Crystal & Space group & Case & lab value & Method & Remark & VBM depth below vacuum [eV] \\
\hline
dicopper tin trisulfide (Cu$_{2}$SnS$_{3}$) & Cc & (010)-oriented surface, 16.9 Å slab & Cu2SnS3 (Cc): ionisation energy = 5.18 eV (powder, photoemission yield spectroscopy) & DFT-LDA & - & 5.0 \\
SnGeSe$_{4}$ & C2/m & free-standing 2D crystal, 1L & - & PBEsol+D3(BJ) & - & 5.6 \\
InAlP2 & P3m1 & (11-20) surface, 18.0 Å film & - & HSE06@PBE & - & 5.7 \\
(010)-oriented Al$_{3}$PAsSb surface & Cm & 6.1 Å slab & - & DFT (PBE) & - & 5.1 \\
BiSb$_{3}$Te$_{6}$ & - & free-standing 2D crystal & - & PBE+D3 & - & 5.1 \\
Cs2O & Pnnm & (001) surface, 10.5 Å film & - & HSEsol & - & 2.2 \\
Ge2SiP3 & Cm & sheet, 1 layer & - & PBE+D3(BJ) & - & 5.7 \\
niobium oxide diiodide (NbOI$_{2}$) & C2 & free-standing 2D crystal, 3-layer slab & - & DFT-LDA & doubtful & 5.1 \\
silica (SiO$_{2}$) & - & (0001)-oriented film, around 7 angstroms thick, outermost oxygen swapped out for selenium & - & DFT (PBE) & - & 6.4 \\
(11$\bar{2}$0)-oriented InAlO$_{3}$ surface & R3m & 6.5 Å slab & - & DFT (PBEsol) & - & 6.6 \\
carbon (C) & Fd$\bar{3}$m & (111)-oriented surface, film thickness: 8.2 Å, termination: H & - & DFT (r2SCAN) & - & 3.7 \\
(111)-oriented vacancy-ordered double perovskite cesium tin(IV) iodide surface & - & 20.0 Å slab & Cs2SnI6 (Fm-3m): ionisation energy = 5.94 eV (powder, 300 K, UPS) & HSE03 & - & 6.1 \\